Calculated properties

DFT-r2SCAN gives Co2Ge3O8 in Pmn2_1, orthorhombic a shear modulus of 69 GPa and a Young's modulus of 182 GPa.
Measurements on PbWO4 (I41/a) find a volume of 14.81 Å³/atom (290 K, diffraction). r2SCAN+rVV10 predicts that scheelite-type lead tungstate in I4_1/a, tetragonal has a volume of 14.8 Å³/atom.
DFT-r2SCAN predicts that CaSnAs2O8 in C2/m, monoclinic has a magnetic moment of 0.00 μB/atom.
r2SCAN+rVV10 predicts that the (010) surface plane of ZrBiO4 in P-1, triclinic has a surface energy of 0.99 J/m2.
DFT-r2SCAN gives ordered Mg0.75Cd0.25Se in P-43m, cubic an electronic permittivity by r2SCAN of 4.69.
r2SCAN+rVV10 gives GST124 (GeSb2Te4) in R3m, rhombohedral a bulk modulus of 33 GPa.
r2SCAN's bands fitted to HSE06's (with spin-orbit coupling) gives SrGeSe2 in Pmc2_1, orthorhombic a band gap of the bands used, in HSE06 with spin-orbit coupling of 1.07 eV.
DFT-r2SCAN gives CuIr2Sr2 in Immm, orthorhombic a shear modulus of 38 GPa and a Young's modulus of 101 GPa.
DFT-r2SCAN gives ZnSrH4 in I4_1/a, tetragonal a density of 3.50 g/cm³, an energy above competing phases of 41 meV/atom and a cohesive energy of 2.48 eV/atom.
DFT-r2SCAN predicts that Au3Mg2Sc in P-3m1, trigonal has a shear modulus of 35 GPa and a Young's modulus of 95 GPa.
DFT-r2SCAN gives the (100) surface plane of Sc4CO in Imma, orthorhombic a surface energy of 1.59 J/m2.
r2SCAN+rVV10 predicts that In3Te2 in R-3m, rhombohedral has a states at Fermi level of 0.329 per eV per atom.
DFT-r2SCAN gives the (001) surface plane of CdCu2SiSe3S in Cm, monoclinic (remark: may be polar) a surface energy of 0.96 J/m2.
DFT-r2SCAN predicts that the (001) surface plane of AlFeHf in Amm2, orthorhombic has a surface energy of 2.23 J/m2.
DFT-r2SCAN gives the (110) surface plane of CaSr2Si2N2 in P2_1/m, monoclinic a work function of 2.07 eV.
DD-r2SCANH with spin-orbit coupling predicts that AgIn2AsS2 in Cm has a theoretical band gap of 0.98 eV.
r2SCAN+U gives MgMnC2O6 in R-3, rhombohedral a largest atomic moment of 4.32 μB, a magnetisation of 0.00 T and a lead of parallel spins over the best other order of -1 meV per magnetic atom.
DFT-r2SCAN predicts that Fe2DyGe2 in I4/mmm, tetragonal has a formation energy of -0.48 eV/atom.
Experiment gives the (110) surface of Nb (Im-3m) a work function of 4.63 eV ((110) face). DFT-r2SCAN predicts that the (110) surface plane of body-centered cubic niobium has a work function of 4.58 eV.
In experiments on Zn3V2O8 (Cmce), the density is 5000 kg/m³, or 5 g/cm³. r2SCAN+rVV10 predicts that Zn3V2O8 in Cmce has a density of 4.96 g/cm³, an energy above competing phases of -19 meV/atom and a cohesive energy of 5.07 eV/atom.
r2SCAN+U gives GaVO4 in Cmcm a density of 4.46 g/cm³ and an energy above competing phases of -14 meV/atom.
DFT-r2SCAN gives ScAsS in P2_1/m, monoclinic a shear modulus of 61 GPa and a Young's modulus of 151 GPa.
DFT-r2SCAN predicts that Mg7Pt2Au2 in I4/mmm has a magnetic moment of 0.00 μB/atom.
the RPA on the rivals' mixture (on r2SCAN's orbitals) predicts that ordered Hf0.8Zr0.2N in I4/m, tetragonal has an energy above the rivals' mixture by the RPA of 40 meV per atom.
DFT-r2SCAN gives Mg2Y2La in Cmcm, orthorhombic a shear modulus of 19 GPa and a Young's modulus of 49 GPa.
DFT-r2SCAN gives FeNi8 in I4/mmm a formation energy of -0.06 eV/atom.
r2SCAN+rVV10 predicts that K2AsTe3 in P2_1/c, monoclinic has a density of 3.95 g/cm³, an energy above competing phases of 46 meV/atom and a cohesive energy of 2.74 eV/atom.
DFT-HSE06 predicts that TiSc2O5 in Cmc2_1, orthorhombic has a theoretical band gap of 4.99 eV.
r2SCAN+U predicts that NiAlMo2O8 in P1 has a density of 5.47 g/cm³ and an energy above competing phases of 49 meV/atom.
DFT-r2SCAN gives the (11-20) surface plane of GaNbNi2 in P6_3/mmc, hexagonal a work function of 4.75 eV.
DFT-r2SCAN predicts that zinc polonide (ZnPo) in F-43m, cubic has a lattice thermal conductivity in its best direction at 300 K by the Boltzmann equation in r2SCAN of 10.38 W/(m K).
DFT-r2SCAN gives Rh3YC in Pm-3m, cubic a plasma energy in r2SCAN of 1.96 eV, a resistivity at 300 K of a square wire 8 nm wide in r2SCAN of 175.1 μΩ cm, a phonon-limited resistivity at 77 K by Ziman's formula of 4.05 μΩ cm, a Drude lifetime of the electrons at 300 K in r2SCAN of 50.9 fs, a rise of the phonon-limited resistivity with temperature at 300 K in r2SCAN of 0.377 % per K and a ratio of the highest to the lowest resistivity by direction in r2SCAN of 1.00.